Calculated properties

HfNbN2 in P-6m2, +2% [11-20] uniaxial strain, lateral dimensions fixed / SevenNet-0 (machine-learned potential) (remark: without LO-TO splitting) / highest zone-center phonon 572 cm⁻¹
ScInN2 in P-3m1, +2.4% uniaxial strain along [0001], other dimensions held / GGA-PBE (remark: without LO-TO splitting) / highest zone-center phonon 591 cm⁻¹
KGaHg2 in F-43m / PET-MAD-S 1.6 (machine-learned potential) (remark: without LO-TO splitting) / highest zone-center phonon 162 cm⁻¹
Ba2ZrSnO6 in P4/mmm, under biaxial strain of -0.5% in the (001) plane / PET-OMat-S+D3(BJ) (machine-learned potential) (remark: without LO-TO splitting) / highest zone-center phonon 685 cm⁻¹
La2YScO6 in P3m1 / MACE-MPA-0 (machine-learned potential) (remark: without LO-TO splitting) / highest zone-center phonon 628 cm⁻¹
In8N7As in R3 / GFN1-xTB (tight binding) (remark: doubtful: it relaxed to a cell whose proportions differ from the given one's by over 8%; without LO-TO splitting) / highest zone-center phonon 427 cm⁻¹
RbNaTa2O6 in P4/mmm / SevenNet-l3i5+D3(BJ) (machine-learned potential) (remark: without LO-TO splitting) / highest zone-center phonon 844 cm⁻¹
h-MgO in P63/mmc, -2.4% biaxial strain in the (11-20) plane / PET-OMat-S (machine-learned potential) (remark: without LO-TO splitting) / highest zone-center phonon 572 cm⁻¹; vs experiment: unstrained MgO (rocksalt, Fm-3m): highest zone-centre phonon 401 cm⁻¹ (powder, IR absorption)
KAlNb2O6 in P4/mmm / GGA-PBE (remark: without LO-TO splitting) / highest zone-center phonon 708 cm⁻¹
InAlB2P4 in R3m / PET-MAD-S 1.6 (machine-learned potential) (remark: without LO-TO splitting) / highest zone-center phonon 748 cm⁻¹
Ni4GePt in P-6m2 / SevenNet-l3i5 (machine-learned potential) (remark: without LO-TO splitting) / highest zone-center phonon 268 cm⁻¹
Li2InSn in Fm-3m, under 8 GPa / GGA-PBEsol (remark: without LO-TO splitting) / highest zone-center phonon 357 cm⁻¹
Cs3RbPt2Cl12 in P-4m2, +6.75% shear, axes [001] and [100] / r2SCAN meta-GGA (remark: without LO-TO splitting) / highest zone-center phonon 333 cm⁻¹
ordered AlAs0.75Sb0.25 in Pmm2, under biaxial strain of -2.4% in the (100) plane / GGA-PBE (remark: without LO-TO splitting) / highest zone-center phonon 372 cm⁻¹
Al2Zr2O7 in C2/m / MACE-MPA-0 (machine-learned potential) (remark: without LO-TO splitting) / highest zone-center phonon 870 cm⁻¹
KMgSb in P4/nmm / GGA-PBE (remark: without LO-TO splitting) / highest zone-center phonon 258 cm⁻¹
Ba2SrTi3O9 in P4mm / GGA-PBE (remark: without LO-TO splitting) / highest zone-center phonon 790 cm⁻¹
Ba3RhVO7 in I4mm / MACE-MPA-0 (machine-learned potential) (remark: without LO-TO splitting) / highest zone-center phonon 559 cm⁻¹
PtIn2 in Fm-3m, under 2 GPa / GGA-PBEsol (remark: without LO-TO splitting) / highest zone-center phonon 146 cm⁻¹
tetragonal BaTiO3 in P4mm, under 8 GPa / PET-OMAD-S (machine-learned potential) (remark: without LO-TO splitting) / highest zone-center phonon 492 cm⁻¹; vs experiment: BaTiO3 (P4mm) at ambient pressure: highest zone-centre phonon 515 cm⁻¹ (single crystal, Raman)
InP / Vashishta (force field) (remark: without LO-TO splitting) / highest zone-center phonon 320 cm⁻¹; vs experiment: highest zone-centre phonon 306.9 cm⁻¹ (zinc blende (B3), confocal micro-Raman)
TaS2, sheet, in-plane εxx = εyy = +0.8% / PET-MAD-S 1.6 (machine-learned potential) (remark: without LO-TO splitting) / highest zone-center phonon 356 cm⁻¹
LiAgCl2 in R-3m / PET-MAD-S 1.6 (machine-learned potential) (remark: without LO-TO splitting) / highest zone-center phonon 277 cm⁻¹
B1 CsI, under biaxial strain of +1.5% in the (001) plane / LAK (remark: without LO-TO splitting) / highest zone-center phonon 73 cm⁻¹; vs experiment: unstrained CsI (Pm-3m): highest zone-centre phonon 63.7 cm⁻¹ (give or take 1.7)